Simulation summary

formula	space group	case	functional	result	lab value
cubic BaCl2	Fm-3m	-	rSCAN	shear modulus (VRH average) 12.96 GPa; VRH Young's modulus 34.32 GPa; elastic modulus C11 55.56 GPa; elastic modulus C12 21.08 GPa; elastic modulus C44 10.69 GPa	-
wulfenite (PbMoO4)	I41/a	-	PET-OMAD-S (machine-learned potential)	shear modulus (VRH average) 24.62 GPa; VRH Young's modulus 66.09 GPa; elastic modulus C11 107.0 GPa; elastic modulus C12 67.06 GPa; elastic modulus C13 50.10 GPa; elastic modulus C33 88.76 GPa	shear modulus = 25 GPa (wulfenite, single crystal, 298 K, isotropic average), Young's modulus = 66 GPa, C11 = 109 GPa (ultrasound velocities), C12 = 61.9 GPa (single crystal), C13 = 53 GPa (ultrasound velocities), C33 = 91.7 GPa (single crystal)
rock-salt BaO	Fm-3m	at 6 GPa	PET-OMAD-S (machine-learned potential)	shear modulus (VRH average) 41.40 GPa; VRH Young's modulus 108.9 GPa; elastic modulus C11 188.3 GPa; elastic modulus C12 53.62 GPa; elastic modulus C44 29.56 GPa; polycrystalline Poisson's ratio ν (Hill average) 0.316	BaO (Fm-3m) at ambient pressure: shear modulus = 36 GPa (298 K), C11 = 125.7 GPa (single crystal, 293 K, ultrasonic), C12 = 48.1 GPa (single crystal, 293 K, ultrasonic), C44 = 35.5 GPa (single crystal, 293 K, ultrasonic); BaO (rock salt, Fm-3m) at ambient pressure: Poisson's ratio = 0.282 (280 K, adiabatic, Hill average of single-crystal constants, ultrasonic pulse)
rock-salt LiI	-	-	DFT (PBE)	shear modulus (VRH average) 12.39 GPa; VRH Young's modulus 30.77 GPa; elastic modulus C11 33.27 GPa; elastic modulus C12 13.20 GPa; elastic modulus C44 14.26 GPa; ω_max(Γ) of the simulation cell 132.3 cm-1	shear modulus = 10.89 GPa (NaCl structure, polycrystal, 298 K, Voigt-Reuss-Hill average of single-crystal constants, from single-crystal elastic constants), Young's modulus = 27.45 GPa (NaCl structure, polycrystal, 298 K, Voigt-Reuss-Hill average of single-crystal constants, from single-crystal elastic constants), C11 = 29.2 GPa (an adiabatic constant, at room temperature), C12 = 14 GPa (NaCl type, 298 K, adiabatic), C44 = 13.5 GPa (single crystal, 298 K)
altaite (PbTe)	-	-	PET-OMAD-S (machine-learned potential)	shear modulus (VRH average) 19.82 GPa; VRH Young's modulus 50.95 GPa; elastic modulus C11 114.9 GPa; elastic modulus C12 1.93 GPa; elastic modulus C44 8.03 GPa; ω_max(Γ) of the simulation cell 71.53 cm-1	shear modulus = 22 GPa (cubic, polycrystal, 293 K, isotropic average from single-crystal data), Young's modulus = 56 GPa (cubic, 293 K, polycrystal average from single-crystal data), C11 = 105.3 GPa (altaite, 298 K), C12 = 7.68 GPa (rock salt, single crystal), C44 = 13 GPa (altaite, 298 K)
Nb3CN	R3m	-	PET-OMat-S (machine-learned potential)	shear modulus (VRH average) 94.63 GPa; VRH Young's modulus 250.8 GPa; elastic modulus C11 394.4 GPa; elastic modulus C12 134.0 GPa; elastic modulus C13 183.7 GPa; elastic modulus C33 357.3 GPa	-
indium aluminum nitride InAlN2	R3m	(0001) plane strained biaxially by -1%	DFT (PBEsol)	shear modulus (VRH average) 74.97 GPa; VRH Young's modulus 196.4 GPa; elastic modulus C11 290.4 GPa; elastic modulus C12 113.8 GPa; elastic modulus C13 94.97 GPa	-
In2 S1 Se1	R3m	-	PET-OMAD-S+D3(BJ) (machine-learned potential)	shear modulus (VRH average) 18.45 GPa; VRH Young's modulus 47.14 GPa; elastic modulus C11 74.41 GPa; elastic modulus C12 29.45 GPa; elastic modulus C13 22.46 GPa; elastic modulus C33 39.42 GPa	-
scandium aluminum nitride ScAlN2	R-3m	-	DFT (PBEsol)	shear modulus (VRH average) 160.4 GPa; VRH Young's modulus 391.3 GPa; elastic modulus C11 476.2 GPa; elastic modulus C12 127.1 GPa; elastic modulus C13 94.64 GPa	-
Zn2HgSSe2	I-4m2	-	Stillinger-Weber (force field)	shear modulus (VRH average) 27.18 GPa; VRH Young's modulus 72.06 GPa; elastic modulus C11 99.03 GPa; elastic modulus C12 45.62 GPa; elastic modulus C13 57.52 GPa; elastic modulus C33 101.5 GPa	-
hexagonal ZnSe	-	-	DFT (PBEsol)	shear modulus (VRH average) 27.96 GPa; VRH Young's modulus 73.40 GPa; elastic modulus C11 104.9 GPa; elastic modulus C12 50.29 GPa; elastic modulus C13 38.29 GPa	ZnSe (F-43m): shear modulus = 29.1 GPa, Young's modulus = 75.4 GPa (polycrystal, ultrasonic pulse-echo overlap)
NbTi3N4	P4/mmm	-	GFN1-xTB (tight binding)	shear modulus (VRH average) 117.0 GPa; VRH Young's modulus 303.4 GPa; elastic modulus C11 425.8 GPa; elastic modulus C12 187.8 GPa; elastic modulus C13 154.3 GPa; elastic modulus C33 400.3 GPa	-
AlB2-type HfB2	P6/mmm	-	PET-OMAD-S (machine-learned potential)	shear modulus (VRH average) 207.8 GPa; VRH Young's modulus 477.1 GPa; elastic modulus C11 538.1 GPa; elastic modulus C12 47.71 GPa; elastic modulus C13 127.1 GPa; elastic modulus C33 364.3 GPa	shear modulus = 223 GPa (ceramic), Young's modulus = 500 GPa (298 K)
Sr2NBr	R-3m	-	DFT (PBEsol)	shear modulus (VRH average) 30.10 GPa; VRH Young's modulus 75.31 GPa; elastic modulus C11 95.75 GPa; elastic modulus C12 30.55 GPa; elastic modulus C13 27.77 GPa; elastic modulus C33 90.66 GPa	-
O3-NaRhO2	R-3m	+3% biaxial strain in the (11-20) plane	DFT (PBEsol)	shear modulus (VRH average) 60.50 GPa; VRH Young's modulus 152.6 GPa; strain energy per atom 13.52 meV per atom; mean in-plane stress σ∥ (positive = tensile) 6.618 GPa; polycrystalline Poisson's ratio ν (Hill average) 0.261	-
barium cadmium fluoride Ba3CdF8	Pm-3m	-	DFT-LDA	shear modulus (VRH average) 26.46 GPa; VRH Young's modulus 71.66 GPa; ω_max(Γ) of the simulation cell 349.4 cm-1; polycrystalline Poisson's ratio ν (Hill average) 0.354; polycrystalline P-wave velocity 4.608 km/s; transverse elastic wave velocity in the polycrystal 2.191 km/s	-